{"compound": "ordered AlP0.2Sb0.8", "space_group": "I-4, #82", "system": "+2.4% biaxial strain in the (001) plane", "method": "LAK", "calculated minimum direct band gap [eV]": 1.904}
{"compound": "YCuSe2", "space_group": "Pnma, #62", "method": "r²SCAN", "ΔEf [eV/atom]": -1.43}
{"compound": "Zn2Ga2O5", "space_group": "R3m, #160", "method": "LDA", "orientationally averaged effective hole mass (harmonic average) [m_0]": 1.208}
{"compound": "IrPtGe", "space_group": "P-62m, #189", "method": "TM", "D(E) averaged from about 0.2 eV below to about 0.2 eV above EF [states/eV per atom]": 0.797}
{"compound": "Al7As5Sb2", "space_group": "I-4m2, #119", "method": "PBEsol", "bulk modulus B0 [GPa]": 66}
{"compound": "Co2Pt2CuAl", "space_group": "P4mm, #99", "method": "r²SCAN", "remark": "without LO-TO splitting", "highest-frequency Γ mode without LO–TO splitting [cm⁻¹]": 309}
{"compound": "SrFeRhP2", "space_group": "I-4m2, #119", "method": "PBEsol", "stiffness matrix element C33 [GPa]": 101.6, "stiffness matrix element C44 [GPa]": 39.10, "polycrystalline Poisson's ratio ν (Hill average)": 0.260, "polycrystalline longitudinal sound velocity [km s⁻¹]": 5.339, "transverse sound velocity vt of the polycrystalline aggregate [km s⁻¹]": 3.041, "Debye temperature derived from elastic moduli [K]": 391.5}
{"compound": "TiCuAg", "space_group": "I4mm, #107", "method": "HSE12s", "V/N [A^3/atom]": 15.7}
{"compound": "CrSi2", "space_group": "P4/mmm, #123", "method": "rVV10", "remark": "not the ground state", "D(E) averaged from about 0.2 eV below to about 0.2 eV above EF [states/eV per atom]": 0.641, "⟨vF⟩ [10⁵ m/s]": 3.045, "spin polarisation near the Fermi level [%]": -23.26, "Hill shear modulus [GPa]": 80.33, "Hill-averaged Young's modulus [GPa]": 201.8, "stiffness matrix element C11 [GPa]": 196.8, "measured": "CrSi2 (P6222): shear modulus 153.3 GPa (single crystal), Young's modulus 354.6 GPa"}
{"compound": "LaCuZn2", "space_group": "R3m, #160", "system": "on the lattice of LaPtZn2", "method": "PBEsol", "D(E) averaged from about 0.2 eV below to about 0.2 eV above EF [states/eV per atom]": 0.746, "⟨vF⟩ [10⁵ m/s]": 3.560, "intraband plasma frequency ωp (isotropic average) [eV]": 4.106, "Drude ħω_p (ab-plane component) [eV]": 4.658, "unscreened plasma frequency along c [eV]": 2.679, "orientationally averaged ρλ figure of merit [10⁻¹⁶ Ω m²]": 15.02}
{"compound": "Mg2BN2Cl", "space_group": "C2/c, #15", "method": "HSE06+BSE", "n at 589 nm including e–h interaction": 2.004}
{"compound": "CdHgS2", "space_group": "C2", "system": "+1.2% biaxial strain in the (010) plane", "method": "HSE12", "calculated minimum direct band gap [eV]": 2.002}